With GW (G₀W₀@PBEsol), we obtain for 2H-tungsten ditelluride a calculated VBM–CBM gap of 1.09 eV. In the lab, WTe2 (6-layer polytype, Pmn21) shows a band gap of 0.03 eV (film, doped, 2 layers, 10 K, ARPES).
With PBE+U, we obtain for Fe2BiTiO6 in R3 (remark: not the ground state) a calculated VBM–CBM gap of 0.31 eV.